Computed values

DFT-r2SCAN predicts that hafnium niobium vanadium nitride (Hf2NbVN4) (space group Cm) has a lattice parameter along the a axis of 10.29 angstrom, a unit-cell edge length b of 3.122 angstrom and a unit cell dimension c of 5.527 angstrom. DFT-HSE06 gives Ga4AlP4As (space group I-4m2) a lattice parameter along the a axis of 3.899 angstrom, a unit cell dimension c of 27.51 angstrom, a density ρ of 4.008 g/cm³, a mean distance to the closest neighbouring atom of 2.380 angstrom and a shortest nearest-neighbor distance of 2.373 angstrom. DFT-r2SCAN gives Pt at the Rh position (Pt_Rh) in L12 NbRh3 (16.7% Pt) a lattice parameter along the a axis of 3.882 angstrom, a mean distance between the dopant and its 12 nearest neighbours of 2.745 angstrom and a relative change in volume per atom of 1.265 %. DFT-r2SCAN gives L12 TiRh3 a lattice parameter along the a axis of 3.820 angstrom. In experiments on it, a = 3.845 Å (annealed at 600 to 900 C). DFT-r2SCAN predicts that As at the Te position (As_Te) in kotulskite (palladium monotelluride) (space group P6_3/mmc) (1 in 24) has a lattice parameter along the a axis of 4.168 angstrom, a unit cell dimension c of 5.728 angstrom, a mean distance between the dopant and its 6 nearest neighbours of 2.683 angstrom and a relative change in volume per atom of -0.788 %. DFT-r2SCAN predicts that ZrAgZn2 intermetallic (space group Cmcm) has a lattice parameter along the a axis of 6.407 angstrom, a unit-cell edge length b of 9.672 angstrom, a unit cell dimension c of 4.392 angstrom, a density ρ of 8.050 g/cm³, a mean distance to the closest neighbouring atom of 2.730 angstrom and an average distance d_avg from Ag to the 12 nearest atoms of 2.891 angstrom. DFT-r2SCAN predicts that Fe at the Co position (Fe_Co) in filled skutterudite Co4SnSb12 (1 in 8) (remark: doubtful: the cells may differ in a second way, such as a distortion that only some of them made, so their differences needn't come from the stated change) has a lattice parameter along the a axis of 9.147 angstrom, a mean distance between the dopant and its 6 nearest neighbours of 2.593 angstrom and a relative change in volume per atom of 0.281 %. DFT-r2SCAN predicts that C at the N position (C_N) (site 1 of 4) in scandium aluminum nitride (Sc6AlN7) (space group R-3m) (14.3% C) has a lattice parameter along the a axis of 3.144 angstrom, a unit cell dimension c of 54.57 angstrom, a mean distance between the dopant and its 6 nearest neighbours of 2.321 angstrom and a relative change in volume per atom of 1.729 %. DFT-r2SCAN gives lanthanum zirconium germanide (LaZrGe) (space group P4/nmm) a lattice parameter along the a axis of 4.312 angstrom and a unit cell dimension c of 8.303 angstrom. DFT-r2SCAN gives titania-II a lattice parameter along the a axis of 4.545 angstrom, a unit-cell edge length b of 5.513 angstrom and a unit cell dimension c of 4.894 angstrom. Measurements on it find a = 4.531, b = 5.501, c = 4.906 Å (powder, on the paper's own axes). DFT-r2SCAN predicts that La4AuAg2In intermetallic (space group R-3m) has a lattice parameter along the a axis of 5.428 angstrom and a unit cell dimension c of 26.57 angstrom. DFT-r2SCAN gives N substituting for O (site 4 of 4) in HfSn3O8 (space group P2) (1 in 16) a lattice parameter along the a axis of 4.785 angstrom, a unit-cell edge length b of 5.780 angstrom, a unit cell dimension c of 5.255 angstrom, a mean distance between the dopant and its 3 nearest neighbours of 2.116 angstrom and a relative change in volume per atom of 1.114 %. DFT-HSE06 predicts that Cs5Nb2S4Br9 (space group Immm) has a lattice parameter along the a axis of 7.708 angstrom, a unit-cell edge length b of 11.12 angstrom and a unit cell dimension c of 16.96 angstrom. DFT-PBEsol gives In at the Ga position (In_Ga) in Ca5PdGa2 intermetallic (space group Fmmm) (1 in 8) (remark: doubtful: the k-mesh, or the interpolation on it, may be too coarse) a lattice parameter along the a axis of 10.66 angstrom, a unit-cell edge length b of 10.71 angstrom and a unit cell dimension c of 15.31 angstrom. DFT-r2SCAN gives A15 V3As (space group Pm-3n) a lattice parameter along the a axis of 4.710 angstrom, a density ρ of 7.240 g/cm³, a mean distance to the closest neighbouring atom of 2.424 angstrom and an average distance d_avg from As to the 12 nearest atoms of 2.633 angstrom. Measurements on V3As (Pm-3n) find a = 4.75 Å (powder). DFT-r2SCAN gives Y6AsSe5 (space group C2/m) a lattice parameter along the a axis of 7.066 angstrom, a unit-cell edge length b of 12.26 angstrom and a unit cell dimension c of 7.087 angstrom. DFT-r2SCAN gives vanadium at the Ti position in Ti6Rh7Al16 intermetallic (space group Fm-3m) (1 in 6) a lattice parameter along the a axis of 12.03 angstrom, a mean distance between the dopant and its 16 nearest neighbours of 3.070 angstrom and a relative change in volume per atom of -0.479 %. DFT-r2SCAN predicts that HfPdNiAl intermetallic (space group P6_3mc) has a lattice parameter along the a axis of 4.160 angstrom and a unit cell dimension c of 8.298 angstrom. DFT-PBEsol gives CeAgCd2 intermetallic (space group Fm-3m) a lattice parameter along the a axis of 7.070 angstrom, a density ρ of 8.887 g/cm³, a mean distance to the closest neighbouring atom of 3.061 angstrom and a shortest nearest-neighbor distance of 3.061 angstrom. DFT-r2SCAN predicts that Sb at the Te position (Sb_Te) in Sc2GeTe (space group R3m) (1 in 7) has a lattice parameter along the a axis of 4.029 angstrom, a unit cell dimension c of 20.16 angstrom, a mean distance between the dopant and its 6 nearest neighbours of 2.995 angstrom and a relative change in volume per atom of -0.108 %. DFT-r2SCAN predicts that fcc palladium has a lattice parameter along the a axis of 3.908 angstrom, a density ρ of 11.84 g/cm³, a mean distance to the closest neighbouring atom of 2.764 angstrom and a shortest nearest-neighbor distance of 2.764 angstrom. Measurements on Pd (Fm-3m) find a = 3.89 Å (fcc, 298 K) and a density of 12 g/cm³ (near STP). DFT-r2SCAN predicts that Cr at the Mo position (Cr_Mo) (site 1 of 2) in Nb4WMo3 intermetallic (space group P4/mmm) (1 in 12) has a lattice parameter along the a axis of 3.214 angstrom, a unit cell dimension c of 12.86 angstrom, a mean distance between the dopant and its 8 nearest neighbours of 2.758 angstrom and a relative change in volume per atom of -0.669 %. DFT-r2SCAN predicts that In5P4As (space group R-3m) has a lattice parameter along the a axis of 3.903 angstrom, a unit cell dimension c of 48.16 angstrom, a density ρ of 6.060 g/cm³, a mean distance to the closest neighbouring atom of 2.744 angstrom and a shortest nearest-neighbor distance of 2.722 angstrom. DFT-r2SCAN gives strontium iridium silicide (SrIrSi3) (space group Fmm2) a lattice parameter along the a axis of 6.054 angstrom, a unit-cell edge length b of 6.076 angstrom, a unit cell dimension c of 9.929 angstrom, a density ρ of 6.621 g/cm³, a mean distance to the closest neighbouring atom of 2.551 angstrom and a mean nearest-neighbour (NN) separation for silicon of 2.398 angstrom. DFT-r2SCAN predicts that Co at the Ni position (Co_Ni) (6-fold site) in titanium nickel germanide (Ti4Ni7Ge6) (space group Im-3m) (1 in 14) has a lattice parameter along the a axis of 7.654 angstrom, a mean distance between the dopant and its 6 nearest neighbours of 2.377 angstrom and a relative change in volume per atom of -0.363 %. DFT-r2SCAN gives Ga2PSb (space group P1) a lattice parameter along the a axis of 4.095 angstrom, a unit-cell edge length b of 7.099 angstrom and a unit cell dimension c of 10.79 angstrom. DFT-HSE06 predicts that rubidium palladium mercury chloride (Rb2PdHg2Cl8) (space group C2/m) has a lattice parameter along the a axis of 11.66 angstrom, a unit-cell edge length b of 7.049 angstrom and a unit cell dimension c of 10.26 angstrom. When Rb2PdHg2Cl8 (C2/m) is measured, a = 11.462 Å (on the paper's own axes). DFT-r2SCAN gives Ti substituting for Al (site 3 of 7) in GaAl7Sb8 (space group P3m1) (1 in 21) a lattice parameter along the a axis of 4.356 angstrom, a unit cell dimension c of 28.73 angstrom, a mean distance between the dopant and its 4 nearest neighbours of 2.723 angstrom and a relative change in volume per atom of 0.464 %. DFT-PBEsol gives IrRhNi2Al4 intermetallic (space group P4/mmm) a lattice parameter along the a axis of 2.937 angstrom and a unit cell dimension c of 11.62 angstrom. DFT-r2SCAN predicts that Sb substituting for Zn in stannite Cu2ZnGeSe4 (space group I-42m) (1 in 4) has a lattice parameter along the a axis of 5.690 angstrom, a unit cell dimension c of 11.17 angstrom, a mean distance between the dopant and its 4 nearest neighbours of 2.775 angstrom and a relative change in volume per atom of 3.740 %. DFT-r2SCAN gives PtSn4 (space group P4/nbm) a lattice parameter along the a axis of 6.510 angstrom, a unit cell dimension c of 5.670 angstrom, a density ρ of 9.257 g/cm³, a mean distance to the closest neighbouring atom of 2.814 angstrom and a shortest nearest-neighbor distance of 2.814 angstrom. DFT-HSE06 predicts that Pb3CdSSe3 (space group P4mm) has a lattice parameter along the a axis of 4.266 angstrom, a unit cell dimension c of 11.96 angstrom, a density ρ of 7.651 g/cm³, a mean distance to the closest neighbouring atom of 2.874 angstrom and an average distance d_avg from S to the 6 nearest atoms of 2.989 angstrom.